DFT results

Task: estimate the PBE+U result for Rb2Ni2V4O13 (C2/m).
Answer: energy of formation -2.12 eV per atom

Task: estimate the PBE+U result for Sr2CoAu2O6 (I4/mmm).
Answer: net moment 0.00 μB per atom

Q: What does PBE+D3(BJ) give for SiTe₂ (silicon ditelluride) (Ibam, no. 72)?
A: The lowest optical phonon at the zone centre (negative if imaginary) is 51.83 cm⁻¹.

Task: estimate the PET-OMat-S (machine-learned potential) result for AlIrRuTi (P4mm, no. 99) (+1% [110] uniaxial strain).
Answer: lowest optical phonon at the zone centre (negative if imaginary) 134.2 cm⁻¹

Q: What does r2SCAN meta-GGA give for Cu₃Ni₃Sn₂ (Pm, no. 6) (+2% strain along the [100] axis, no transverse cell relaxation)?
A: The density of states within about 0.2 eV of the Fermi level is 0.487 states/eV per atom, the energy relative to the unstrained cell is 3.260 meV/atom and the uniaxial stress, positive in tension is 3.792 GPa.

Q: What does r2SCAN meta-GGA give for CuNb (P4/mmm, no. 123)?
A: The elastic constant C13 is 137.7 GPa, the elastic constant C33 is 246.9 GPa, the elastic constant C44 is 105.1 GPa, the Poisson's ratio (Hill average) is 0.358, the longitudinal speed of sound in a polycrystal is 5.301 km/s and the transverse speed of sound in a polycrystal is 2.494 km/s.

Q: What does GGA-PBE give for ordered Mg₀.₅Zn₀.₅O (R3m, no. 160) ((0001)-plane biaxial strain: +1.5%, cell clamped out of plane)?
A: The static permittivity is 8.3.

Task: estimate the LAK result for O₁₀Ta₃V (Pm, no. 6).
Answer: hole mass (harmonic mean over directions) 3.042 m_e

Task: estimate the GGA-PBE result for RhV₄Zr₉ (P6₃/mmc, no. 194).
Answer: energy of formation -0.08 eV per atom

Q: What does GGA-PBE give for a sheet of Nb2CS2?
A: The work function is 5.54 eV.

Q: What does DFT-LDA give for Ba2BiNbO6 (P4/mmm) (at 7.5 GPa)?
A: The density of states within about 0.2 eV of the Fermi level is 0.139 states/eV per atom.

Q: What does GGA-PBE give for a sheet of HfS₂ (hafnium disulfide) (ΔL/L_0 = +3% along the in-plane direction orthogonal to a shortest lattice vector, other dimensions clamped)?
A: The lowest optical phonon at the zone centre (negative if imaginary) is 136.5 cm⁻¹.

Q: What does PET-MAD-S 1.6 (machine-learned potential) give for CuPb₄S₄Se₄ (R3m, no. 160) ((0001) in-plane biaxial strain of -1.2%)?
A: The volume is 26.2 Å³ per atom.

Task: estimate the r2SCAN meta-GGA result for CdScS2Cl (P2/m).
Answer: volume 23.3 Å³ per atom

Q: What does GGA-PBE give for a sheet of ZrWS2Se2?
A: The work function is 5.08 eV.

Task: estimate the DFT-LDA result for Hf₃NbO₈ (P4̄m2, no. 115).
Answer: energy of formation -3.68 eV per atom

Q: What does MACE-MPA-0 (machine-learned potential) give for InN₃ScY (I4mm, no. 107)?
A: The volume is 13.2 Å³ per atom.

Task: estimate the GGA-PBE result for delafossite CuEuO₂.
Answer: volume 16.9 Å³ per atom
In experiments on it, the volume is 16.23 Å³/atom (diffraction).

Q: What does GGA-PBEsol give for 51R-silicon carbide (R3m, no. 160) (+0.75% [0001] uniaxial strain)?
A: The volume is 10.4 Å³ per atom.
As measured, unstrained SiC (51-layer polytype, R3m) has a volume of 10.34 Å³/atom (diffraction).

Task: estimate the GGA-PBE result for Si₁₁Sn (C2, no. 5).
Answer: volume 21.6 Å³ per atom

Task: estimate the GGA-PBE result for ordered Zr₀.₅Ti₀.₅Si₀.₅Ge₀.₅ (Pmm2, no. 25).
Answer: energy of formation -0.50 eV per atom

Q: What does GGA-PBE give for wurtzite SiGe (P63mc) (+2% uniaxial strain along [1-100], other dimensions held)?
A: The energy relative to the unstrained cell is 4.188 meV/atom and the uniaxial stress, positive in tension is 3.014 GPa.

Task: estimate the GGA-PBE result for 2H-barium manganite (P6₃/mmc, no. 194).
Answer: calculated band gap 0.32 eV

Task: estimate the r2SCAN meta-GGA result for WC (tungsten carbide) (P6₃mc, no. 186) (in the WN lattice).
Answer: mean Fermi velocity 3.936 10⁵ m/s